DFT results

r²SCAN gives BaCaIn2Al2Te8 (P422) (-1% biaxial strain in the (001) plane) a calculated minimum vertical band gap of 1.337 eV.

DSH gives CdAu2F8 (C2/m) a calculated minimum vertical band gap of 6.377 eV.

HSE06+D3 predicts that Br1 I3 Mg2 (Pm) has a calculated minimum vertical band gap of 4.561 eV.

PBE0-1/3 gives Ba2RhNbO6 (Fm-3m) a calculated minimum vertical band gap of 4.599 eV.

evGW@r2SCAN gives wolframite-type gallium tantalate (+2.4% biaxial (001) strain at constant perpendicular cell length) a calculated minimum vertical band gap of 6.025 eV.

HSE06 predicts that Al4 Ba1 S4 Se4 Sr1 (C222) (at a pressure of 4 GPa) has a calculated minimum vertical band gap of 4.301 eV.

revTPSS gives Hf1 O8 Sr6 (Fm-3m) a calculated minimum vertical band gap of 3.849 eV.

LDA gives Bi3 S3 Sb1 Te3 (Pm) a calculated minimum vertical band gap of 0.452 eV.

MS1 predicts that CaF2 (Pnma) has a calculated minimum vertical band gap of 8.422 eV. As measured, CaF2 (Fm-3m) has a smallest direct gap of 12.1 eV (far-UV reflectance).

HSE06 gives Ba2 Ge1 O6 Pb1 (P21) a calculated minimum vertical band gap of 3.312 eV.

DD-r2SCANH gives HgTe (mercuric telluride) (P3221) a calculated minimum vertical band gap of 1.511 eV. As measured, HgTe (zincblende, F-43m) has a band gap of 0.0 eV (298 K, zero-gap, direct).

HSE06 predicts that Cd3 Mg1 Se1 Te3 (P3m1) (+1.5% [11-20] uniaxial strain, lateral dimensions fixed) has a calculated minimum vertical band gap of 1.363 eV, an E_strained − E_unstrained of 1.399 meV atom⁻¹ and a uniaxial stress (tension positive) of 0.889 GPa.

PBEsol predicts that K2HfCl2I4 (C2/m) (+1.2% uniaxial strain along [001]) has a calculated minimum vertical band gap of 2.064 eV.

HSE06 gives BeTe (P42/mnm) (at 4 GPa) a calculated minimum vertical band gap of 2.769 eV. Experimentally, BeTe (zinc blende, F-43m) at ambient pressure has a smallest direct gap of 4.1 eV (300 K, optical reflection).

LDA (VWN) predicts that InB3N4 (P-43m) has a calculated minimum vertical band gap of 3.363 eV.

HSE06 predicts that TiSiC2 (P-4m2) (+1% uniaxial strain along [001]) has a calculated minimum vertical band gap of 0.994 eV.

HSE06 predicts that Ag2 I4 Te1 (I4/m) (+1.6% biaxial (100) strain at constant perpendicular cell length) has a calculated minimum vertical band gap of 2.468 eV, an E_strained − E_unstrained of 1.161 meV atom⁻¹ and a mean in-plane stress σ∥ (positive = tensile) of 0.282 GPa.

HSE06 predicts that Hg4 Mg1 S1 Te4 (I-4m2) (at a pressure of 1.5 GPa) has a calculated minimum vertical band gap of 0.585 eV.

DSH gives Sr2CuInO3S (P4/nmm) (+1.6% biaxial strain in the (001) plane) a calculated minimum vertical band gap of 2.946 eV. As measured, unstrained Sr2CuInO3S (P4/nmm) has a band gap of 2.29 eV (powder, diffuse reflectance).

HSE06 predicts that Ge3 Si1 (R3m) (-1.5% equibiaxial strain in (0001)) has a calculated minimum vertical band gap of 1.393 eV, an E_strained − E_unstrained of 6.306 meV atom⁻¹ and a mean in-plane stress σ∥ (positive = tensile) of -3.119 GPa.

MS2 gives cubic double perovskite Cs2KInCl6 a calculated minimum vertical band gap of 4.256 eV.

mBJ predicts that β-cristobalite-type GeO2 (I-42d) (+2.4% uniaxial strain along [001]) has a calculated minimum vertical band gap of 6.590 eV. Experimentally, unstrained GeO2 (rutile, P42/mnm) has a band gap of 4.68 eV.

rVV10 gives SOCl2 (sulfurous dichloride) (P21/m) (at a pressure of 1 GPa) a calculated minimum vertical band gap of 3.117 eV.

HISS gives In2S2Se (Imm2) a calculated minimum vertical band gap of 1.656 eV.